compound & space group & case & measured & method & remark & result \\
\hline
VNbC$_{2}$ (vanadium niobium carbide) & No. 187 & in the unit cell of TaNbC$_{2}$ & - & DFT (PBE) & - & density of states within about 0.2 eV of the Fermi level 0.680 states/eV per atom; mean Fermi velocity 3.789 10⁵ m/s \\
TaNbO$_{5}$ (tantalum niobium oxide) & No. 31 & - & - & PET-MAD-S 1.6+D3(BJ) (machine-learned potential) & - & volume 13.8 Å³ per atom \\
Sb$_{2}$STe$_{2}$ & - & two-dimensional crystal, +0.75% in-plane biaxial strain & - & hybrid DFT (HSE06) & doubtful & ionization energy 5.10 eV \\
intermetallic RuCoNi$_{2}$ & No. 216 & - & - & DFT (PBEsol) & - & formation energy 0.26 eV per atom \\
Cu$_{2}$AuAgLa$_{4}$Se$_{8}$ & No. 3 & +3% strain applied along the [010] axis & - & PET-OMat-S (machine-learned potential) & - & volume 25.2 Å³ per atom \\
Ga2AlInO6 & R3 & at 2 GPa & - & DFT (PBEsol) & - & change in volume -0.966 % \\
TiTaSeTe3 & P3m1 & on the lattice of WTaSeTe3 & - & DFT (r2SCAN) & - & density of states within about 0.2 eV of the Fermi level 0.695 states/eV per atom \\
In4P2AsSb & P-4m2 & - & - & GFN1-xTB (tight binding) & - & volume 28.6 Å³ per atom \\
β-brass (CuZn) & Pm-3m & - & volume = 12.77 Å³/atom (diffraction) & DFT (LDA) & - & volume 11.8 Å³ per atom \\
W3MoSe12 & P4 & at 4 GPa & - & GFN1-xTB (tight binding) & - & calculated smallest direct gap 0.418 eV \\
Ta$_{2}$O$_{5}$ (tantalum oxide) & No. 8 & +4.5% strain applied along the [001] axis & - & DFT (PBE) & - & longest distance from Ta to its first shell of neighbours 2.286 Å; mean transverse strain -1.005 % \\
TiNbCrN$_{3}$ (titanium niobium chromium nitride) & No. 156 & - & - & revTPSS & - & density of states within about 0.2 eV of the Fermi level 0.353 states/eV per atom; spin polarisation near the Fermi level -14.14 %; largest spin moment on one atom 2.458 μB \\
SnSe & - & sheet, -2% biaxial strain in its plane & - & revPBE & doubtful: the cell's symmetry or starting geometry may have kept it from a lower structure & calculated band gap 0.55 eV \\
ordered W$_{0.5}$Mo$_{0.5}$O$_{3}$ & No. 4 & +0.75% strain applied along the [100] axis & - & HSE06@PBE & doubtful: the cells may differ in a second way, such as a distortion that only some of them made, so their differences needn't come from the stated change & calculated band gap 3.03 eV \\
intermetallic Mg$_{2}$CdPb & No. 216 & in the unit cell of Li$_{2}$CdPb & - & revPBE & - & density of states within about 0.2 eV of the Fermi level 0.369 states/eV per atom \\
La$_{2}$CoAlO$_{6}$ (lanthanum cobalt aluminum oxide) & No. 123 & - & - & PET-OMat-S (machine-learned potential) & - & elastic constant C44 113.8 GPa; Poisson's ratio (Hill average) 0.237; longitudinal speed of sound in a polycrystal 6.903 km/s; transverse speed of sound in a polycrystal 4.053 km/s; elastic Debye temperature 599.7 K \\